{"compound": "SnGe4Si", "space_group": "Pm, No. 6", "system": "lead substitutional on tin (next to 3 Ge and 1 Si), sublattice concentration 1/4", "method": "HLE17", "density of states within about 0.4 eV of the Fermi level [states/eV per atom]": 0.051}
{"compound": "NbPtGe", "space_group": "Pnma, No. 62", "method": "r2SCAN", "volume [Å³ per atom]": 16.0}
{"compound": "TiNbCo16", "space_group": "C2/m", "method": "PBEsol", "formation energy [eV per atom]": -0.06}
{"compound": "Nb4Pt", "space_group": "C2/m, No. 12", "system": "(100)-oriented surface, 19.9 Å thick layer", "method": "r2SCAN", "density of states within about 0.2 eV of the Fermi level [states/eV per atom]": 0.938}
{"compound": "MgLa2VO6", "space_group": "R-3, No. 148", "system": "(11-20)-oriented surface, 5.5 Å thick layer", "method": "PBEsol", "surface energy [J/m²]": 1.00}
{"compound": "Fe2RhAu", "space_group": "I4/mmm, No. 139", "method": "r2SCAN", "volume [Å³ per atom]": 14.0}
{"compound": "TiMoReS6", "space_group": "Cm, No. 8", "system": "ultrathin sheet, number of layers: 2", "method": "rVV10", "cleavage energy [J/m²]": 0.49}
{"compound": "Sr2AuCu", "space_group": "P21/m, No. 11", "method": "HSEsol+SOC", "calculated band gap [eV]": 0.00}
{"compound": "MgCe2Si2", "space_group": "P4/mbm", "method": "HSE06", "density of states within about 0.4 eV of the Fermi level [states/eV per atom]": 0.279, "spin polarisation near the Fermi level [%]": -5.70, "largest spin moment on one atom [μB]": 0.951, "lab value": "ordered moment = 1.4 μB (for Ce, at 2 K, by neutron diffraction, on a single crystal)"}
{"compound": "Hf3Se2", "space_group": "I4/mmm, No. 139", "system": "ultrathin sheet, 1-layer-thick film", "method": "rVV10", "remark": "doubtful: the average over energy may be far from the value at the Fermi level itself, and can even change the other way", "density of states within about 0.2 eV of the Fermi level [states/eV per atom]": 0.297}
{"compound": "Ca2Rh3AlSi4", "space_group": "P-4m2", "system": "neutral Si vacancy (site 1 of 3), 30-atom cell", "method": "r2SCAN", "mean outward shift of the defect site's first shell of neighbours [Å]": -0.173, "largest shift of a host atom [Å]": 0.173}
{"compound": "Sr4Ag", "space_group": "Fdd2, No. 43", "method": "HSE06", "remark": "doubtful: it includes the strain energy of another functional's geometry", "formation energy [eV per atom]": -0.05}
{"compound": "Ti4CuAl", "space_group": "P4/mmm, No. 123", "system": "neutral titanium vacancy (next to 4 Al and 8 Ti), pure-element reservoirs, 24-atom supercell", "method": "r²SCAN+rVV10", "remark": "doubtful: it includes the strain energy of another functional's geometry", "formation energy [eV]": 2.50}
{"compound": "K2TlSbCl6", "space_group": "R3", "system": "neutral K vacancy (site 2 of 2), 30-atom cell", "method": "PBEsol", "remark": "doubtful: the moment doesn't fit the electron count, so bands are partly filled on this k-mesh", "net spin moment of the cell [μB]": 0.555, "largest spin moment on one atom [μB]": 0.078}
{"compound": "SrNi2Si2N", "space_group": "I4/mmm, No. 139", "system": "barium substitutional on strontium, sublattice concentration 1/5", "method": "vdW-DF", "density of states within about 0.4 eV of the Fermi level [states/eV per atom]": 0.370}
{"compound": "BeAl2Te4", "space_group": "I-4, No. 82", "system": "neutral aluminum vacancy (site 2 of 2), 35-atom simulation cell", "method": "DSH", "remark": "doubtful", "calculated widest gap near the Fermi level [eV]": 1.025}
{"compound": "La4YAu5", "space_group": "P4/mmm, No. 123", "method": "TM", "density of states within about 0.2 eV of the Fermi level [states/eV per atom]": 0.939}
{"compound": "FeCoPt", "space_group": "P-6m2, No. 187", "system": "(11-20)-oriented surface, 10.2 Å thick layer", "method": "r2SCAN", "work function [eV]": 4.86}
{"compound": "ZrV4Ru5", "space_group": "P4/mmm, No. 123", "method": "r²SCAN+D3(BJ)", "volume [Å³ per atom]": 14.0}
{"compound": "Mn3B4", "space_group": "Immm, No. 71", "method": "HISS", "calculated band gap [eV]": 0.00, "lab value": "band gap = 0 eV (metallic, no gap)"}
{"compound": "MgSc4Ag", "space_group": "P4/mmm", "system": "(101) surface, 12.6 Å film", "method": "HSE06", "calculated band gap [eV]": 0.00}
{"compound": "KBaCoH6", "space_group": "F-43m, No. 216", "system": "neutral potassium vacancy, pure-element reservoirs, 36-atom supercell", "method": "r²SCAN-L", "remark": "doubtful: it includes the strain energy of another functional's geometry", "formation energy [eV]": 3.24}
{"compound": "YCuIn5", "space_group": "P4/mmm, No. 123", "system": "neutral antisite indium on the yttrium sublattice, 28-atom simulation cell", "method": "N12", "density of states within about 0.4 eV of the Fermi level [states/eV per atom]": 0.441}
{"compound": "Hf3Si2", "space_group": "P4/mbm, No. 127", "system": "neutral interstitial hafnium, Hf-rich limit, 30-atom supercell", "method": "LDA", "remark": "doubtful: it includes the strain energy of another functional's geometry", "formation energy [eV]": 4.31}